Simulation summary

ferrous niobate (001) surface (space group No. 12), slab thickness = 11.9 Å | r²SCAN+rVV10 | electron affinity: 2.89 eV
dicobalt germanide (001) surface (space group No. 129), slab thickness = 11.7 Å | rev-vdW-DF2 | magnetic moment: 0.67 μB/atom
BaZn6Si2 (space group P4/mmm), Hg substituting for Zn (12-fold site), 1 in 24 | r2SCAN (remark: doubtful) | density of states within about 0.4 eV of the Fermi level: 0.256 states/eV per atom
SrScAs (100) surface (space group No. 129), slab thickness = 6.4 Å | PET-OMat-S (machine-learned potential) | surface energy: 0.66 J/m2
Hf5C4N (100) surface (space group No. 12), slab thickness = 14.1 Å | r2SCAN | density of states within about 0.2 eV of the Fermi level: 0.307 states/eV per atom
RuNi2Ga3 (110) surface (space group No. 123), slab thickness = 8.5 Å | HISS+SOC | work function: 4.93 eV
ScAlTa2O8 (space group No. 65) | PBEsol | hole mass (harmonic mean over directions): 1.957 m_e | shear modulus (Hill average): 107.3 GPa | Young's modulus (Hill average): 275.3 GPa | Poisson's ratio (Hill average): 0.282 | longitudinal speed of sound in a polycrystal: 7.089 km/s
HfZr5P6 (space group No. 12), tantalum incorporated on the zirconium sublattice (site 3 of 3), 1 out of 15 | vdW-DF2 | density of states within about 0.4 eV of the Fermi level: 0.530 states/eV per atom
Mg2Cd2S3Se (space group No. 160), mercury incorporated on the cadmium sublattice (next to 1 S and 3 Se), 1 out of 8 | r2SCAN | lattice constant a: 4.126 Å | lattice constant c: 40.51 Å | mean distance from the doped site to its 4 nearest neighbours: 2.616 Å | change in volume per atom: 0.141 %
Sr4Pt2Cu6PbAs7 (space group No. 8), intermediate defect pair | r2SCAN | density of states within about 0.4 eV of the Fermi level: 0.351 states/eV per atom
CsHSe (100) surface (space group No. 11), slab thickness = 9.5 Å | N12-SX | theoretical band gap: 3.42 eV
fergusonite yttrium orthoniobate, cobalt incorporated on the niobium sublattice, 1 out of 4 | DD-RSH-CAM (remark: doubtful) | theoretical widest gap near the Fermi level: 2.687 eV [lab value: undoped YNbO4 (C2/c): band gap = 4.4 eV (transmittance)]